Calculated properties

Mg3SiPN5 (space group Pna21, orthorhombic), compare: mixture
functional: BEEF-vdW against the same mixture relaxed again
formation energy from competing phases (BEEF-vdW): 5 meV per atom

manganese ruthenium iridium silicide (MnRuIrSi) (space group F-43m, cubic)
functional: DFT-r2SCAN
shear elastic modulus: 121 GPa
Young modulus: 315 GPa

intermetallic HfVPt6 (space group Fm-3m, cubic)
functional: DFT-r2SCAN
bulk elastic modulus: 247 GPa

SiP2O7 (space group R-3)
functional: DFT-HSE06
calculated band gap E_g: 8.19 eV

Ba3O2(O2) (space group I4/mmm, tetragonal)
functional: DFT-r2SCAN
volume per atom: 19.3 Å³/atom

manganese iron ruthenium oxide (MnFeRuO6) (space group Pmn21, orthorhombic)
functional: r2SCAN+U
magnetic moment per atom: 0.00 Bohr magnetons per atom

wurtzite MnO (space group P63mc, hexagonal)
functional: r2SCAN+U
volume per atom: 13.3 Å³/atom
measured: volume 13.26 Å³/atom (diffraction)

magnesium molybdenum nitride (Mg3MoN4) (space group P-6m2, hexagonal)
functional: DFT-r2SCAN
r2SCAN electronic dielectric constant: 9.86

barium iridium oxide (Ba4IrO7) (space group C2, monoclinic)
functional: DFT-r2SCAN
bulk elastic modulus: 80 GPa

Be2V(PO4)2 (space group P-3, trigonal)
functional: r2SCAN+U
density: 3.24 g cm⁻³
formation energy with respect to competing phases: -27 meV per atom

titanium osmium telluride (Ti2OsTe4) (space group Cm, monoclinic)
functional: r2SCAN+rVV10
enthalpy of formation: -0.51 eV/atom

tantalum tin arsenide (Ta2SnAs3) (space group Cm, monoclinic)
functional: r2SCAN+rVV10
enthalpy of formation: -0.40 eV/atom

CrTi3Se6S2 (space group R-3m)
functional: r2SCAN+rVV10
volume increase of the Mg-filled structure relative to the unfilled host: 6.4 %
mean magnesium intercalation potential: 1.31 V
average binding energy E_b of Mg inserted into the lattice voids: 2.62 eV
ΔE vs. competing phases (Mg-filled host): 55 meV per atom

ZnB2O4 (space group R-3, rhombohedral)
functional: DFT-HSE06
enthalpy of formation: -2.19 eV/atom

Y2Ni2S5 (space group Pnma)
functional: r2SCAN+rVV10
volume per atom: 17.8 Å³/atom

copper titanium oxide (CuTiO2) (space group C2/m, monoclinic)
functional: r2SCAN+U
volume per atom: 12.0 Å³/atom

iron oxide (FeO2) (space group Ima2, orthorhombic)
functional: r2SCAN+U
calculated min. direct gap: 0.73 eV

Mn5Pt2S12 (space group I41/amd)
functional: DFT-r2SCAN
volume per atom: 19.2 Å³/atom

magnesium mercury cadmium telluride (Mg2HgCdTe4) (space group I-4, tetragonal)
functional: GLLB-SC
calculated difference between the direct and fundamental band gaps (GLLB-SC): 0.00 eV

indium boride (In2B) (space group C2/m, monoclinic)
functional: DFT-r2SCAN
volume per atom: 20.7 Å³/atom

yttrium gold sulfide (YAu3S3) (space group Fddd, orthorhombic)
functional: r2SCAN+rVV10
magnetic moment per atom: 0.00 Bohr magnetons per atom

Y7Zn2H10 (space group I4/mmm), (105) surface
functional: DFT-r2SCAN
E_surf: 1.12 J/m2

lithium bromide (LiBr) (space group P63/mmc, hexagonal)
functional: r2SCAN+rVV10
density: 3.59 g cm⁻³
formation energy with respect to competing phases: 10 meV per atom
E_coh: 3.28 eV/atom
measured: LiBr (NaCl type, Fm-3m): cohesive energy 3.23 eV per atom; LiBr (rock-salt, Fm-3m): density 3.46 g/cm³

copper oxide (CuO) (space group Cccm, orthorhombic)
functional: r2SCANh
enthalpy of formation: -0.73 eV/atom
measured: CuO (C2/c): formation enthalpy -157 kJ/mol (298 K)

4H-BaMnO3 (space group P63/mmc, hexagonal)
functional: the RPA on the spins' coupling (on r2SCAN+U's orbitals)
E_AFM − E_FM (RPA): -99 meV per magnetic atom

FePd2Al3 (space group P-3m1)
functional: DFT (LDA)
density: 7.54 g cm⁻³
formation energy with respect to competing phases: 95 meV per atom
total density of states (TDOS) at E_F: 0.54 per eV per atom

BiMnSiO5 (space group C2/c, monoclinic)
functional: DFT-HSE06
volume per atom: 12.0 Å³/atom

Cu4Fe2O5 (space group Pc)
functional: r2SCANh
site magnetic moment (max.): 3.65 Bohr magnetons
μ_0M: 0.00 T
energy of the lowest non-ferromagnetic order relative to the ferromagnetic state: -179 meV per magnetic atom

copper manganese titanium oxide (Cu2MnTiO6) (space group P1, triclinic)
functional: r2SCAN+U
site magnetic moment (max.): 2.64 Bohr magnetons
μ_0M: 0.00 T
energy of the lowest non-ferromagnetic order relative to the ferromagnetic state: -3 meV per magnetic atom

beryllium tungsten molybdenum nitride (Be3WMo2N6) (space group P3m1, trigonal)
functional: r2SCAN, from the elastic constants
polycrystalline P-wave velocity V_P: 8.48 km s⁻¹
polycrystalline transverse sound velocity: 4.99 km s⁻¹
θ_D from the elastic constants C_ij: 791 K

Mn3TaN4 (space group P-43m)
functional: DFT-r2SCAN
bulk elastic modulus: 138 GPa

LaBiPdS5 (space group P21)
functional: r2SCAN+rVV10
enthalpy of formation: -0.99 eV/atom